formula  space group  case  theory  remark  highest zone-center phonon [cm-1]  measured
BN  P63/mmc  +2% biaxial strain in the (0001) plane, other dimensions held  vdW-DF-cx  without LO-TO splitting  1242  unstrained BN (hexagonal, AA' stacking, P63/mmc): highest zone-centre phonon = 1366 cm⁻¹ (Raman spectroscopy)
ordered Sc₀.₈Al₀.₂N  C2/m  -  PET-OMat-S (machine-learned potential)  without LO-TO splitting  646  -
InGaAsSb  R3m  pressurized to 6 GPa  DFT-PBE  without LO-TO splitting  260  -
TaSi₄Ge₅  I-4m2  -  SevenNet-0 (machine-learned potential)  without LO-TO splitting  341  -
Li₂InSn  Fm-3m  pressurized to 6 GPa  DFT-PBEsol  without LO-TO splitting  344  -
HgS  P63mc  -  Stillinger-Weber (force field)  without LO-TO splitting  349  HgS (cinnabar, P3121): highest zone-centre phonon = 347.6 cm⁻¹ (powder, Raman spectroscopy)
LiLu4ScS8  F-43m  -  PET-OMat-S (machine-learned potential)  without LO-TO splitting  335  -
WMo  Cmmm  -4.5% biaxial strain in the (001) plane, other dimensions held  DFT-PBEsol  without LO-TO splitting  286  -
PtCuIn  F-43m  -  DFT-PBEsol  without LO-TO splitting  218  -
Sc2GaN3  I4/mmm  on the lattice of Sc2InN3  PET-OMat-S (machine-learned potential)  without LO-TO splitting  555  -
beta-Si3N4  P63/m  -1% uniaxial strain along [1-100]  DFT-r2SCAN  without LO-TO splitting  1074  unstrained Si3N4 (P63/m): highest zone-centre phonon = 1047 cm⁻¹ (Raman)
Al3AsSb2  P3m1  -3% biaxial strain in the (10-10) plane, other dimensions held  PET-OMAD-S (machine-learned potential)  without LO-TO splitting  374  -